First-principles data

trigonal magnesium cadmium zinc oxide (MgCdZnO3) (P3m1, #156), -1.5% biaxial strain in the (0001) plane by DFT (r2SCAN) => a-axis length 3.268 Å, cell parameter along the c axis 8.443 Å, crystal density 5.320 g/cm³, avg. NN distance rNN 1.991 Å, minimum distance from Cd to its nearest neighbors 2.162 Å, longest center-to-vertex distance in the Cd coordination polyhedron 2.193 Å
Ca2CdTe2S (Immm) by SevenNet-0 (machine-learned potential) (remark: without LO-TO splitting) => highest optical phonon frequency at Γ 223 cm⁻¹
tetragonal Ga3AgAs2Se2 (P-4m2, #115) by DFT (LDA) => heat of formation -0.3 eV atom⁻¹
tetragonal strontium silver oxide (SrAgO2) (P4/mmm, #123), +1.6% uniaxial strain along [001], other dimensions held by hybrid DFT (HSE06) (remark: without LO-TO splitting) => highest optical phonon frequency at Γ 557 cm⁻¹
rhombohedral intermetallic Au2Ag3 (R-3m, #166) by DFT (PBEsol) => volume 17 Å³/atom
In5P4Sb (Imm2), -1.2% biaxial strain in the (100) plane by MACE-MPA-0 (machine-learned potential) => frequency of the lowest Γ-point optical mode (negative values denote imaginary frequencies) 42.26 cm⁻¹
orthorhombic cobalt aluminum boride (Co3Al2B2) (Cmmm, #65) by DFT (PBEsol) => frequency of the lowest Γ-point optical mode (negative values denote imaginary frequencies) 120.0 cm⁻¹
tetragonal strontium magnesium platinum germanide (SrMgPtGe2) (I-4m2, #119) by PET-MAD-S 1.6 (machine-learned potential) => bulk elastic modulus 72 GPa
tetragonal Sb2S (P4/nmm, #129) by optB88-vdW => volume 27 Å³/atom
rhombohedral potassium thallium barium bromide (KTlBa2Br6) (R3, #146) by WC => volume 41 Å³/atom
Ta2NbAsP2 (Amm2) by PET-OMAD-S (machine-learned potential) => heat of formation -0.9 eV atom⁻¹
cubic intermetallic CdRhNiHg (F-43m, #216) by hybrid DFT (HSE06) => electronic density of states near the Fermi level (within about 0.2 eV) 0.166 states/eV per atom, Fermi-surface average of vF 10.27 10⁵ m/s, GH 51.89 GPa, E_VRH 138.8 GPa, elastic stiffness c11 178.8 GPa, elastic stiffness c12 124.0 GPa
VPt (P4/mmm), +1.5% biaxial strain in the (100) plane by DFT (PBEsol) => volume 14 Å³/atom [lab value: unstrained VPt (P4/mmm): volume 14.08 Å³/atom (diffraction)]
tetragonal intermetallic Mn2InAl (P4/mmm, #123), on the lattice of Mn2InGa by DFT (PBEsol) (remark: without LO-TO splitting) => highest optical phonon frequency at Γ 331 cm⁻¹
orthorhombic intermetallic BaCuSn (Imm2, #44) by PET-OMat-S (machine-learned potential) => frequency of the lowest Γ-point optical mode (negative values denote imaginary frequencies) 60.50 cm⁻¹
stibnite (Sb2S3) (Pnma) by rVV10 (remark: without LO-TO splitting) => highest optical phonon frequency at Γ 313 cm⁻¹
monoclinic SnKFI2 (P21/m, #11), +1.5% biaxial strain in the (001) plane by GW (G0W0@r2SCAN) => theoretical min. direct gap 3.971 eV
monoclinic NbTeS (P2/m, #10) by rVV10 => volume 24 Å³/atom
trigonal intermetallic Pt3Au2Cu (P-3m1, #164), -0.5% uniaxial strain along [1-100] by EAM (force field) (remark: without LO-TO splitting) => highest optical phonon frequency at Γ 229 cm⁻¹
rhombohedral GaAl4As3Bi2 (R3m, #160) by r2SCAN+SOC (remark: doubtful: it includes the strain energy of another functional's geometry) => heat of formation -0.3 eV atom⁻¹
monoclinic potassium fluoroselenite (P21/m, #11) by DFT (PBEsol) => volume 18 Å³/atom
tetragonal intermetallic TiPtNiZn (I-4m2, #119) by SevenNet-0 (machine-learned potential) (remark: doubtful: it relaxed to a cell whose proportions differ from the given one's by over 8%) => elastic stiffness c44 38.74 GPa, ν_VRH 0.428
Ag2WS4 (I-42m) by DFT (LDA) => heat of formation -0.4 eV atom⁻¹
orthorhombic intermetallic TaMoIr2 (Cmmm, #65) by DFT (PBEsol) => aggregate shear-wave velocity VS 2.941 km s⁻¹, Debye temperature from elastic constants 395.3 K
CaSeO4 (Pmn21) by hybrid DFT (HSE06) (remark: doubtful: it includes the strain energy of another functional's geometry) => heat of formation -1.7 eV atom⁻¹ [lab value: CaSeO4 (phase not stated): formation enthalpy -265.25 kcal/mol, or -1.9171 eV/atom (298 K)]
rhombohedral magnesium tantalum oxide (Mg3Ta2O8) (R-3m, #166) by DFT (r2SCAN) (remark: without LO-TO splitting) => highest optical phonon frequency at Γ 885 cm⁻¹
orthorhombic intermetallic ScIrGa2 (Cmcm, #63), +1.5% uniaxial strain along [010] by DFT (PBEsol) => frequency of the lowest Γ-point optical mode (negative values denote imaginary frequencies) 60.49 cm⁻¹
Ni3Al2Bi (P-6m2) by DFT (r2SCAN) => crystal density 7.792 g/cm³, avg. NN distance rNN 2.495 Å, a-axis length 5.049 Å, cell parameter along the c axis 4.238 Å, mean distance d_avg of the 6 nearest atoms from the Al site 2.534 Å
cubic nickel rhodium silicide (Ni3RhSi8) (Pm-3m, #221) by PET-OMAD-S (machine-learned potential) => aggregate shear-wave velocity VS 3.285 km s⁻¹, Debye temperature from elastic constants 461.3 K
monoclinic zinc molybdenum tungsten sulfide (Zn2MoWS8) (P2, #3) by rVV10 => GH 17.81 GPa, E_VRH 46.20 GPa, frequency of the highest optical mode at Γ in the computed cell 430.3 cm⁻¹, mixing energy relative to ZnMoS4 and ZnWS4 in the P2/c structure -0.264 meV per atom, ν_VRH 0.297
cubic intermetallic Ta2MoPd (Fm-3m, #225) by DFT (r2SCAN) => crystal density 14.13 g/cm³, avg. NN distance rNN 2.782 Å, a-axis length 6.425 Å, mean distance d_avg of the 8 nearest atoms from the Ta site 2.782 Å
beta-cristobalite-type germanium oxide (I-42d, #122), +2.4% uniaxial strain along [001] by DFT (r2SCAN) => volume 16 Å³/atom [lab value: unstrained GeO2 (P42/mnm): volume 9.21 Å³/atom (diffraction)]